DFT results

## anti-ThCr2Si2-type BiLa2O2
SevenNet-0 (machine-learned potential) results
volume: 24.0 Å³ per atom

## Sb2Se3 (antimony(III) selenide), arsenic at the selenium position (As_Se) (site 2 of 3) in a sheet, x_As = 16.7%
SCAN results
remark: doubtful
work function: 5.13 eV

## AuGa, (001) film, about 13 Å thick, with Sn for the outermost Ga
DFT-PBE results
mean distance to the nearest neighbour: 2.666 Å
height between the outermost atoms: 12.44 Å
distance from a replaced site to the nearest atom of the rest of the film: 2.849 Å

## AlGaPSb in P3m1, (11-20) facet, 8.2 Å thick
DFT-PBEsol results
mean distance to the nearest neighbour: 2.416 Å
distance between the film's outermost nuclei: 7.279 Å
shortest distance between two atoms: 2.320 Å

## AlCu, slab model of the (110) surface, approximately 8 Å thick, with Ni on the outermost Al sites
DFT-PBE results
remark: doubtful
density of states within about 0.2 eV of the Fermi level: 0.550 states/eV per atom

## K3Nb2O9Ta in P4mm, neutral niobium vacancy (V_Nb) (site 1 of 2), 30-atom simulation cell
AM05 results
remark: doubtful: the moment doesn't fit the electron count, so bands are partly filled on this k-mesh
net spin moment of the cell: 4.875 μB
largest spin moment on one atom: 0.716 μB

## BiSb3Te6 in Pm
HSEsol results
computed band gap: 0.19 eV
measured: BiSb3Te6 (alloy, R-3m): band gap = 0.17 eV (FTIR absorption edge)

## rocksalt cadmium(II) oxide, (110) facet, 20.3 Å thick
LDA (VWN) results
remark: doubtful: it includes the strain energy of another functional's geometry
surface energy: 1.52 J/m²
measured: CdO (Fm-3m): mean surface energy = 0.5 J/m² (rough surface enthalpy from heat of dissolution of powder, heat of solution calorimetry)

## ordered Hf0.75Zr0.25O2 in Pmm2, neutral interstitial hydrogen (H_i), 24-atom simulation cell
DFT (r2SCAN) results
computed widest gap near the Fermi level: 4.397 eV
computed gap between filled and empty levels: 0.000 eV

## columbite-type stannic oxide, (001) facet, 13.1 Å thick
LAK results
ionization potential: 7.58 eV
measured: SnO2 (P42/mnm): ionisation energy = 7.9 eV

## C3HfTa2 in I4/mmm
DFT (r2SCAN) results
density of states within about 0.4 eV of the Fermi level: 0.277 states/eV per atom

## AsCd2MgP in P3m1
DFT-PBEsol results
formation energy: -0.22 eV per atom

## Hg3STe2 in P3m1, (11-20) facet, 6.7 Å thick
DFT-PBEsol results
surface energy: 0.17 J/m²

## AuPt in P4/mmm
PET-OMat-S (machine-learned potential) results
formation energy: 0.01 eV per atom

## PbS3SeSn3 in P4/mmm
DFT (r2SCAN) results
formation energy: -0.45 eV per atom

## Ge2Si2WZr in Amm2
PW91 results
computed band gap: 0.00 eV

## CoNiSi2 in Pmn21, (100) surface, 4.7 Å film
PET-OMat-S (machine-learned potential) results
surface energy: 1.89 J/m²

## ordered Hg0.5Cd0.5Se in P3m1, (11-20) facet, 6.6 Å thick
DFT-PBE results
electron affinity: 4.38 eV

## Al2In5P7 in Cm, mercury at the aluminum position (Hg_Al) (site 1 of 2), 1 in every 6 substituted
DFT-PBEsol results
lattice constant a: 7.078 Å
lattice constant b: 4.086 Å
lattice constant c: 23.41 Å
mean distance from the doped site to its 4 nearest neighbours: 2.556 Å
change in volume per atom: 0.694 %

## CaGe2Mn2 in I4/mmm, (100) facet, 7.9 Å thick
DFT (LDA) results
density of states within about 0.2 eV of the Fermi level: 0.685 states/eV per atom
spin polarisation near the Fermi level: -22.72 %
largest spin moment on one atom: 3.302 μB

## CsCl-type cobalt aluminide, (110) facet, 10.0 Å thick
DFT-PBEsol results
density of states within about 0.2 eV of the Fermi level: 0.593 states/eV per atom

## baddeleyite-type NOTa, (001) facet, 7.7 Å thick
PBE0@PBE results
computed smallest direct gap: 3.849 eV
measured: bulk NOTa (P21/c): smallest direct gap = 2.67 eV (powder, optical)

## CN2Ta2W in Amm2
PET-MAD-S 1.6 (machine-learned potential) results
bulk modulus: 286 GPa

## MnBi (manganese bismuth) in P63/mmc
DFT (LDA) results
density of states within about 0.2 eV of the Fermi level: 0.635 states/eV per atom
mean Fermi velocity: 4.649 10⁵ m/s
spin polarisation near the Fermi level: -10.13 %
largest spin moment on one atom: 3.216 μB
measured: ordered moment = 4 μB (low-temperature phase, NiAs type, for Mn, 10 K, neutron diffraction)

## SnSi3O8 in C2/m
rev-vdW-DF2 results
volume: 8.9 Å³ per atom

## rhombohedral lanthanum oxyfluoride, neutral fluorine vacancy (V_F), 24-atom simulation cell
DFT-PBEsol results
computed widest gap near the Fermi level: 2.984 eV
computed gap between filled and empty levels: 0.654 eV

## Cd3Mg2Te6Zn in P31m
DFT (LDA) results
remark: doubtful: it includes the strain energy of another functional's geometry
formation energy: -0.50 eV per atom

## Sn2PbSiGe4 in Pm
AM05 results
remark: doubtful: it includes the strain energy of another functional's geometry
energy of mixing from SnSiGe2 and SnPbGe2 in the Pm structure: 30.02 meV/atom

## PtTe in R-3m, (10-11) facet, 13.5 Å thick
DFT-PBE results
remark: doubtful
density of states within about 0.2 eV of the Fermi level: 0.525 states/eV per atom

## HfSiSe (hafnium silicon selenide) in P4/nmm
DFT-PBE results
lattice constant a: 3.553 Å
density: 8.138 g/cm³
mean distance to the nearest neighbour: 2.679 Å
shortest distance between two atoms: 2.513 Å
measured: a = 3.63, c = 8.32 Å (diffraction), density = 8.65 g/cm³ (tetragonal, X-ray density)

## monoclinic ClKO3 in P21/m, (010) facet, 8.4 Å thick
revTPSS results
ionization potential: 6.63 eV

## zincblende zinc(II) selenide in F-43m, (110) facet, 4.1 Å thick
DFT-PBE results
electron affinity: 3.43 eV
measured: electron affinity = 4.12 eV ((110) face, photoemission ionisation energy minus band gap)